Simulation summary

K5AuI3Br [Cm] by PET-OMAD-S (machine-learned potential) => transverse speed of sound in a polycrystal 1.279 km/s, elastic Debye temperature 124.2 K
NbAgCo3Ni [R3m] by PBEsol => lowest optical phonon at the zone centre (negative if imaginary) 130.2 cm⁻¹
Sr2CaTe3 [P-3m1] by SCAN => volume 35.9 Å³ per atom
MgAlB4 [P6/mmm] by r2SCAN => volume 8.9 Å³ per atom
InGaTeS2 [Cmc21] by PBEsol+D3(BJ) => energy of mixing from InGaTe3 and InGaS3 in the Cmc21 structure 1.345 meV/atom
Ca2Ti2SnSiO10 [C2] by r2SCAN => highest zone-centre vibration of the computed cell 929.2 cm⁻¹
YAuS2 [R-3m] by HSE06 => calculated band gap 2.84 eV
1T-TaSe2, uniaxially strained by -1% along [1-100] by r²SCAN+rVV10 => volume 22.0 Å³ per atom [lab value: unstrained TaSe2 (P63/mmc): volume 21.67 Å³/atom (diffraction)]
RbAlSi [P-6m2] by AM05 => mean electron effective mass 0.27 electron masses
SrSe4 [C2/c] by PBEsol => density 5.288 g/cm³, mean distance to the nearest neighbour 2.620 Å, lattice constant a 5.961 Å, lattice constant b 10.97 Å, lattice constant c 7.764 Å, β of the conventional cell 93.61 °
AlB3Sb2As2 [Cm] by HSE06 => calculated band gap 0.33 eV
Ti2Pt2Ni2InAl [P-4m2], uniaxially strained by +0.5% along [001] by r2SCAN => density of states within about 0.2 eV of the Fermi level 0.762 states/eV per atom